Task: estimate the PET-OMat, quasi-harmonic to first order, on a structure that the potential relaxed and DFT didn't result for MnCrO<sub>4</sub> (Cmmm, No. 65).
Answer: average linear thermal expansion coefficient at 300 K (machine-learning potential) 10.9 ×10⁻⁶ K⁻¹, linear thermal expansivity α averaged over 300–1000 K with a machine-learned force field 13.4 ×10⁻⁶ K⁻¹, average Grüneisen parameter at 300 K from a machine-learning potential 1.90, thermal pressure coefficient αK_T at 300 K (MLIP) 5.94 MPa/K, linear thermal expansion coefficient along the a axis at 300 K from a machine-learning potential 13.2 ×10⁻⁶ K⁻¹ and α<sub>b</sub> (300 K, MLIP) 14.3 ×10⁻⁶ K⁻¹

Q: What does DFT-r2SCAN give for Ca<sub>2</sub>YAs<sub>2</sub> (R-3m, No. 166)?
A: The D<sub>calc</sub> is 3.30 g cm⁻³, the energy relative to the most stable decomposition products is 106 meV per atom, the atomization energy per atom is 4.13 eV atom⁻¹ and the electronic density of states at the Fermi level N(E<sub>F</sub>) is 0.24 per eV per atom.

In experiments on PbBr2 (Pnma), the volume is 30.32 Å³/atom (diffraction).
Task: estimate the self-consistent phonons (a learned potential corrected by PBEsol, on DFT's structure as the potential relaxed it when warm) result for PbBr<sub>2</sub> (P4<sub>2</sub>/mnm, No. 136) (temperature: 300).
Answer: lowest static phonon frequency in the superlattice at 300 K (SCPH, PBEsol-corrected potential) -8 1/cm, static ω<sub>min</sub> of the cell-doubling modes (SCPH, 300 K, PBEsol-corrected potential) 10 1/cm, lowest optical phonon frequency at Γ in the static limit at 300 K from SCPH with a PBEsol-corrected interatomic potential -8 1/cm, anharmonicity metric σ<sub>A</sub> (SCPH, T = 300 K, relaxed with an MLFF corrected to the PBEsol level) 0.43, average atomic volume at 300 K calculated within SCPH on a PBEsol-corrected potential 37.55 Å³ per atom and SCPH phonon free energy at 300 K using a machine-learned potential corrected to PBEsol -99.5 meV per atom

Q: What does anisotropic Eliashberg theory in PBEsol give for Cu2PSe4 (I-42m)?
A: The T<sub>c</sub> obtained by solving the anisotropic Eliashberg equations is 2.6 K.

Task: estimate the DFT-r2SCAN result for LiPbF<sub>3</sub> (R3c, No. 161).
Answer: D<sub>calc</sub> 7.34 g cm⁻³, energy relative to the most stable decomposition products 10 meV per atom and atomization energy per atom 4.20 eV atom⁻¹

Task: estimate the DFT-r2SCAN result for LiBC2 (Cmcm).
Answer: magnetic moment per atom 0.00 μ_B/atom

Q: What does DFT-r2SCAN give for InGeTe3 (R-3)?
A: The calculated Kane energy parameter of the lowest vertical band-to-band transition is 0.14 eV.

Task: estimate the r2SCAN+rVV10 result for KAg<sub>2</sub>P (P4/nmm, No. 129).
Answer: D<sub>calc</sub> 4.71 g cm⁻³, energy relative to the most stable decomposition products 24 meV per atom and atomization energy per atom 2.97 eV atom⁻¹

Task: estimate the DFT-r2SCAN result for ScRh4PtP (P4/mmm).
Answer: solar absorptance of a flat surface 40 %, plasmonic FOM (−Re ε/Im ε) at 450 nm 0.00, R(450 nm) 56 % and reflectance difference between polarizations at 450 nm 10 points

Q: What does DFT-r2SCAN give for Li<sub>2</sub>Pt<sub>2</sub>ZnGe<sub>2</sub> (Pmm2, No. 25)?
A: The magnetic moment per atom is 0.00 μ_B/atom.

When K2S2O7 (C2/c) is measured, the volume is 14.95 Å³/atom (diffraction).
Q: What does DFT-r2SCAN give for K<sub>2</sub>S<sub>2</sub>O<sub>7</sub> (C2/c, No. 15)?
A: The cell volume per atom is 14.9 Å³ per atom.

Task: estimate the r2SCAN+rVV10 result for Cs<sub>2</sub>TlYBr<sub>6</sub> (Fm-3m, No. 225).
Answer: formation energy from the elements -1.88 eV atom⁻¹

Q: What does DFT-r2SCAN give for Na3BaHg2 (P6/mmm)?
A: The cell volume per atom is 31.4 Å³ per atom.

Task: estimate the DFT-HSE06 result for KSrBiZrO6 (F-43m).
Answer: cell volume per atom 14.1 Å³ per atom

Task: estimate the r2SCAN+rVV10 result for kawazulite (Bi<sub>2</sub>Te<sub>2</sub>Se).
Answer: cell volume per atom 33.1 Å³ per atom

Q: What does a symmetry test for piezoelectricity give for Mg2NF (Pmma)?
A: The orientation-optimized shear piezoelectric coefficient is 0.0 pC/N.

Q: What does phonons alone in PBEsol, at 300 K give for Ti2H3 (P-4m2)?
A: The electron MFP at 300 K is 4.7 nm.

Q: What does DFT-r2SCAN give for YMgPt<sub>2</sub> (Fm-3m, No. 225)?
A: The width of the photon-energy range with indefinite permittivity is 0.00 eV, the chroma in the L*a*b* color space is 28, the L* value is 88, the a* (CIE 1976 L*a*b*) is -2, the b* is 28 and the smallest eigenvalue of the plasma frequency tensor is 6.94 eV.

Q: What does r2SCAN+D4 give for GaB2F7 (P1)?
A: The magnetic moment per atom is 0.00 μ_B/atom.

Experiment gives MgIn2S4 (Fd-3m) a volume of 21.80 Å³/atom (diffraction).
Task: estimate the DFT-r2SCAN result for MgIn<sub>2</sub>S<sub>4</sub> (P4<sub>1</sub>22, No. 91).
Answer: cell volume per atom 22.3 Å³ per atom

Q: What does DFT-r2SCAN give for Li<sub>7</sub>P<sub>2</sub>Cl (R3m, No. 160)?
A: The cell volume per atom is 16.5 Å³ per atom.

Q: What does r2SCAN+rVV10 give for CrSeCl (Pmmn)?
A: The electron DOS mass is 2.19 m0, the m*<sub>e</sub> along the lightest axis is 0.21 m0, the electron effective mass in the heaviest direction is 11.52 m0, the energy separation to the next conduction band at the CBM is 0.20 eV, the valence-band DOS effective mass is 0.88 m0 and the effective hole mass m<sub>h</sub>* along the direction of smallest mass is 0.26 m0.

Task: estimate the DFT-PBE result for Y<sub>2</sub>Pd<sub>2</sub>Pb (P4/mbm, No. 127) (wavelength: 633, thickness: 10).
Answer: chroma in the L*a*b* color space 3, solar absorptance of a flat surface 40 %, visible light transmittance of a 10 nm thick film 22 % and width of the photon-energy range with indefinite permittivity 0.00 eV

Q: What does DFT-HSE06 give for YGaTe<sub>2</sub> (R-3m, No. 166)?
A: The calculated bandgap is 0.19 eV.

Q: What does DFT-r2SCAN give for SrMg<sub>2</sub>Au (Cmcm, No. 63)?
A: The solar absorptance of a flat surface is 32 %, the plasmonic FOM (−Re ε/Im ε) at 300 nm is 1.10, the R(300 nm) is 54 % and the daylight transmittance at a film thickness of 10 nm is 32 %.

Q: What does DFT-PBEsol give for LiPtH<sub>2</sub> (P4/mmm, No. 123)?
A: The calculated bandgap is 0.00 eV.

Task: estimate the DFT-HSE06 result for Ca<sub>4</sub>Cu<sub>3</sub>In<sub>2</sub>P<sub>5</sub> (P-6m2, No. 187).
Answer: formation energy from the elements -0.85 eV atom⁻¹

Task: estimate the DFT-PBEsol result for Zr<sub>6</sub>TcSb<sub>2</sub> (P-62m, No. 189).
Answer: D<sub>calc</sub> 7.77 g cm⁻³ and electronic density of states at the Fermi level N(E<sub>F</sub>) 1.12 per eV per atom

Task: estimate the r2SCAN+D4 result for ordered W<sub>0.5</sub>Mo<sub>0.5</sub>Se<sub>2</sub> (Pmma, No. 51).
Answer: cell volume per atom 20.9 Å³ per atom

In the lab, In2Te3 (α, F-43m) shows an electron mass of 0.7 m_e (density-of-states).
Q: What does r2SCAN+rVV10 give for In<sub>2</sub>Te<sub>3</sub> (Cc, No. 9)?
A: The effective mass of electrons is 0.14 m0.

Measurements on LiMgAlH6 (P321) find a formation enthalpy of -186.4 kJ/mol, or -0.2147 eV/atom.
Q: What does DFT-r2SCAN give for LiMgAlH<sub>6</sub> (P321, No. 150)?
A: The formation energy from the elements is -0.25 eV atom⁻¹.

Q: What does DD-r2SCANH give for LiCl3 (C2/m)?
A: The difference between the lowest direct and fundamental band gaps (E<sub>dir</sub> − E<sub>g</sub>) in DD-r2SCANH is 0.13 eV.